DFT results

crystal  space group  case  observed  functional  remark  result
Cr₃Mn₃O₈  C2/m  -  -  r2SCAN+rVV10  not the ground state  highest spin moment of any atom 4.131 μ_B
In4GaAlN6  R3  C substituting for N (next to 4 In), 1 in 12  -  r2SCAN+rVV10  -  substitutional energy 3.66 eV
Ta₂C (tantalum hemicarbide)  P-31m  -  -  HSE06  -  near-Fermi-level density of states (DOS, window half-width ≈ 0.2 eV) 0.278 states/eV per atom
Ti₈C₆SbAs  P2/m  -  -  SCAN+rVV10  -  mean atomic volume 12.1 Å^3/atom
TiPt₃  -  slab model of the (100) surface, about 8 Å thick, with nickel in place of the outermost platinum  -  HSE06  doubtful: this k-mesh is coarse for a metal  electron work function 3.97 eV
C40 TaSi2  P6422  (11-20) surface, 5.6 Å film  -  HSE06  doubtful: it includes the strain energy of another functional's geometry  surface energy per unit area 2.55 J m⁻²
Sc₂Pt₃Al  R-3m  neutral aluminum-on-platinum antisite (Al_Pt), 24-atom supercell, referenced to the pure elements  -  MS0  doubtful: it includes the strain energy of another functional's geometry  ΔEf 1.01 eV
perovskite manganese titanate (100)  -  10.6-Å-thick slab  -  SOGGA  not the ground state  highest spin moment of any atom 4.377 μ_B
Cu₂Al₃  P-3m1  substitutional mercury on the aluminum site (Hg_Al) (11-fold site), site fraction 1/18  -  r2SCAN  -  near-Fermi-level density of states (DOS, window half-width ≈ 0.4 eV) 0.241 states/eV per atom
NaMnO₄ (sodium permanganate)  P2₁/c  neutral manganese-site vacancy (V_Mn), 24-atom supercell  -  SCAN+rVV10  doubtful: the moment doesn't fit the electron count, so bands are partly filled on this k-mesh  theoretical largest energy gap near the Fermi level 1.695 eV; theoretical E_LUMO − E_HOMO 0.000 eV
Ta₂W₃S₁₀  Cm  two-dimensional structure, 2-layer  -  HSE06+D3(BJ)  -  electron work function 5.99 eV
BaAg₂SnSeS₂Te  P1  -  -  HSE06  -  theoretical VBM–CBM gap 1.32 eV
Co₃Si  P6₃/mmc  substitutional zinc on the silicon site (Zn_Si), site fraction 1/6  -  PBEsol+DMFT  -  maximum dynamically screened moment of a d shell in the paramagnetic state 0.450 μ_B; largest equal-time local magnetic moment of any d shell 1.487 μ_B
BaSc₂As₂ (100)  I4/mmm  4.4-Å-thick slab  -  r2SCAN  -  electron affinity 3.08 eV
Ag₂CuAsS₄  I-4  substitutional mercury on the silver site (Hg_Ag) (site 1 of 2), site fraction 1/8  -  HSE06  doubtful: it includes the strain energy of another functional's geometry  substitutional energy 1.27 eV
Y₃Au₂Zn₃  Cmcm  -  -  HSE06  -  theoretical VBM–CBM gap 0.00 eV
BeCd₄Se₄S  I-4  -  -  r2SCAN  -  elastic modulus C33 77.00 GPa; elastic modulus C44 28.72 GPa; formation energy referenced to the I-4 phases of BeCd₄Se₅ and BeCd₄S₅ 4.493 meV per atom; ν_VRH 0.343; polycrystalline longitudinal elastic wave velocity vl 4.032 km/s; S-wave velocity of the polycrystalline material 1.974 km/s
In₄NP₂As  Amm2  neutral phosphorus-on-nitrogen antisite (P_N), 32-atom supercell, referenced to the pure elements  -  PBEsol  -  ΔEf -1.43 eV
Ca₂NH (calcium nitride hydride)  Fd-3m  -  volume 16.28 Å³/atom (293 K, diffraction)  r2SCAN+D3(BJ)  -  mean atomic volume 15.6 Å^3/atom
FeCo₂Ni (11-20)  R3m  6.2-Å-thick slab  -  r2SCAN  -  surface energy per unit area 2.48 J m⁻²
Pb5SSe2Te2  C2/m  neutral Cu interstitial, 30-atom cell  -  MS2  -  theoretical largest energy gap near the Fermi level 0.619 eV; theoretical E_LUMO − E_HOMO 0.000 eV
Cr₄Fe₅ (110)  I4/mmm  11.8-Å-thick slab  -  PBEsol  -  electron work function 5.10 eV
CaIrGa₄ (001)  Pmma  6.9-Å-thick slab  -  HSE06  -  near-Fermi-level density of states (DOS, window half-width ≈ 0.2 eV) 0.712 states/eV per atom
SrRhNiSb2  P4/nmm  (100) surface, 8.9 Å film  -  HLE17  -  near-Fermi-level density of states (DOS, window half-width ≈ 0.2 eV) 0.568 states/eV per atom
Mg₆CoSn₂  P-62m  substitutional copper on the magnesium site (Cu_Mg) (13-fold site), site fraction 1/18  -  EV93  -  near-Fermi-level density of states (DOS, window half-width ≈ 0.4 eV) 0.462 states/eV per atom
ZrGe  Pnma  (110) surface, 6.8 Å film  bulk ZrGe (Pnma): band gap 0 eV (metallic, no gap)  HISS+SOC  -  theoretical VBM–CBM gap 0.00 eV
Ta2Mo3  R-3m  -  -  PET-OMat-S (machine-learned potential)  -  E_f -0.16 eV per atom
CrIr₃ (111)  Pm-3m  6.5-Å-thick slab  -  mBEEF  doubtful  electron work function 5.25 eV
Ni₂HfGe₂ (100)  P4/nmm  5.6-Å-thick slab  -  LDA  -  electron work function 4.59 eV
TaW2Mo3  P4/mmm  Ti substituting for Ta, 1 in 4  -  r2SCAN-L  -  near-Fermi-level density of states (DOS, window half-width ≈ 0.4 eV) 0.503 states/eV per atom
MgAg₆Al  P-6m2  neutral silver-site vacancy (V_Ag) (site 2 of 2), 24-atom supercell, referenced to the pure elements  -  r2SCAN  -  ΔEf 0.81 eV
LaAg₂Al₂  I4/mmm  -  -  PBEsol  -  elastic modulus C33 113.8 GPa; elastic modulus C44 36.57 GPa; ν_VRH 0.337; polycrystalline longitudinal elastic wave velocity vl 4.399 km/s; S-wave velocity of the polycrystalline material 2.182 km/s; elastic Debye temperature θD 264.7 K